Calculated properties

compound; symmetry; system; functional; remark; result; experimental value
Ca3MgAg2; P4/mmm; neutral Ca vacancy (8-fold site), 24-atom cell, from the pure elements; r2SCAN+SOC; doubtful: it includes the strain energy of another functional's geometry; ΔE_f 1.41 eV; -
HfTe; P4/nmm; Hf-site Bi, 1 in every 16 substituted; OFR2; -; density of electronic states g(E) within roughly 0.4 eV on either side of the Fermi level 0.547 states/eV per atom; -
Mn2Co2SiGe; P-6m2; -; PBEsol; -; volume 11.3 Å³/atom; -
MgAgSn; F-43m; neutral Sn on the Ag site, relative to the pure elements, supercell of 24 atoms; SevenNet-l3i5 (machine-learned potential); -; ΔE_f 0.51 eV; -
Zn3Ta2O8; C2/c; Ta-site Lu, 1 in every 4 substituted; HSE06; doubtful: the cell isn't fully relaxed; "theoretical widest gap in the density of states around E_F 2.953 eV; theoretical E_gap (HOMO-LUMO) 1.710 eV; net spin magnetisation per cell 2 μB; largest single-site spin moment (m_max) 0.842 μB"; undoped Zn3Ta2O8 (C2/c): band gap 4.5 eV (powder, UV-Vis diffuse reflectance)
TiMoCu(100) surface; P4/nmm; slab thickness = 4.7 Å; r2SCAN+D3(BJ); -; density of electronic states g(E) within roughly 0.2 eV on either side of the Fermi level 0.882 states/eV per atom; -
Y5RuCu4(110) surface; P4/mmm; slab thickness = 9.6 Å; PBEsol; -; density of electronic states g(E) within roughly 0.2 eV on either side of the Fermi level 0.821 states/eV per atom; -
AlB3As4(11-20) surface; R3m; slab thickness = 3.5 Å; HSE06; doubtful: this k-mesh is coarse for a metal; CBM depth below vacuum 3.81 eV; -
Hf4SiC2; P21/m; C-site B, 1 in every 8 substituted; MS-B86bl; -; density of electronic states g(E) within roughly 0.4 eV on either side of the Fermi level 0.410 states/eV per atom; -
CaNi2In2(010) surface; C2/m; slab thickness = 7.9 Å; r2SCAN+rVV10; -; theoretical VBM–CBM gap 0.00 eV; -
TiTa4NbC6; P3m1; neutral C vacancy (site 1 of 6), supercell of 48 atoms; r2SCAN; -; density of electronic states g(E) within roughly 0.4 eV on either side of the Fermi level 0.306 states/eV per atom; -
RhPtPdSn; Pmmm; neutral Sn on the Rh site, relative to the pure elements, supercell of 32 atoms; PET-OMat-S (machine-learned potential); -; ΔE_f 0.26 eV; -
AgSbSe3; C2/m; neutral Sb vacancy, relative to the pure elements, supercell of 30 atoms; LDA; -; ΔE_f 1.96 eV; -
Y2Nb2C3; P-1; neutral C vacancy (next to 2 Nb), supercell of 35 atoms; r2SCAN; -; density of electronic states g(E) within roughly 0.4 eV on either side of the Fermi level 0.504 states/eV per atom; -
BaGa; I4/mmm; neutral Ga vacancy, 64-atom host supercell, Ba-rich regime; r2SCAN; doubtful: the cells may differ in a second way, such as a distortion that only some of them made, so their differences needn't come from the stated change; ΔE_f 0.20 eV; -
AlB5N6; C2; B-site Ge (site 2 of 3), 1 in every 20 substituted; PBEsol; doubtful: the cell isn't fully relaxed; substitutional energy 5.66 eV; -